Calculated properties

compound  symmetry  system  functional  remark  result  observed
Sc₃P₂  Pnma, no. 62  -  r2SCAN+rVV10  -  shear modulus 65 GPa; Young's modulus 162 GPa  -
ErIrP  I41md  (101) surface  DFT (r2SCAN)  -  surface energy 1.6 J/m²  -
Ta₃Al  Cmcm, no. 63  -  DFT (r2SCAN)  -  magnetic moment 0.0 μB per atom  -
CeNp₃O₈  Cmmm, no. 65  -  DFT (r2SCAN)  -  formation energy -3.7 eV per atom  -
(0001)-oriented CaZn₂P₂ surface  P-3m1, no. 164  -  the study of adsorption in HSE06 (starting from r2SCAN+rVV10's structures)  at this coverage  adsorption energy of H by HSE06 1.72 eV  -
antiperovskite Yb₃SnO  Pm-3m, no. 221  -  r2SCAN+rVV10  -  volume 21 Å³ per atom  volume = 22.63 Å³/atom (diffraction)
(20-1)-oriented Cu₂TiTe₃ surface  C2/m, no. 12  -  RPBE  -  adsorption energy of O by RPBE 0.42 eV; adsorption energy of OH by RPBE -0.05 eV; adsorption energy of O less that of OH by RPBE 0.47 eV  -
(331)-oriented Hf₆Zr₃N surface  Cmc2₁, no. 36  -  DFT (r2SCAN)  -  surface energy 2.0 J/m²  -